First-principles data

Q: What does PBEsol give for AsNbPTa (space group Pmm2, orthorhombic)?
A: The volume is 16 Å³ per atom.

Task: estimate the PBE result for AsAuCl6Cs2 (space group Fm-3m, cubic).
Answer: volume 29 Å³ per atom

Task: estimate the SevenNet-l3i5 (machine-learned potential) result for AlMg14Sb (space group P-6m2, hexagonal) (-3.6% biaxial strain in the (10-10) plane).
Answer: volume 22 Å³ per atom

Q: What does GFN1-xTB (tight binding) give for MoNbS3Se (space group P3m1, trigonal) (at 3 GPa)?
A: The volume is 16 Å³ per atom.

In experiments on unstrained CSi (F-43m), the volume is 10.35 Å³/atom (diffraction).
Q: What does PET-OMat-S (machine-learned potential) give for 3C-CSi (space group F-43m, cubic) (+2% biaxial strain in the (111) plane)?
A: The volume is 11 Å³ per atom.

Task: estimate the PBEsol result for ordered Sn0.4Ge0.2Si0.4 (space group Imm2, orthorhombic) (+2.4% uniaxial strain along [100]).
Answer: volume 26 Å³ per atom

Task: estimate the PET-OMat-S+D3(BJ) (machine-learned potential) result for BaNb2O11P2 (space group R-3m, rhombohedral).
Answer: volume 15 Å³ per atom

Task: estimate the PET-OMat-S (machine-learned potential) result for ordered Si0.375Ge0.625 (space group Pm, monoclinic).
Answer: volume 22 Å³ per atom

Task: estimate the PBE result for ordered Sn0.4Si0.1Ge0.5 (space group Imm2, orthorhombic) (+1.5% biaxial strain in the (001) plane).
Answer: volume 29 Å³ per atom

In experiments on RuTe2 (Pa-3), the volume is 21.75 Å³/atom (diffraction).
Q: What does PBEsol give for cubic RuTe2?
A: The volume is 22 Å³ per atom.

As measured, ZnY (Pm-3m) has a volume of 22.90 Å³/atom (diffraction).
Q: What does PBEsol give for B2 ZnY (space group Pm-3m)?
A: The volume is 22 Å³ per atom.

Q: What does MACE-MPA-0 (machine-learned potential) give for GeMgO3Zn (space group P3m1, trigonal)?
A: The volume is 14 Å³ per atom.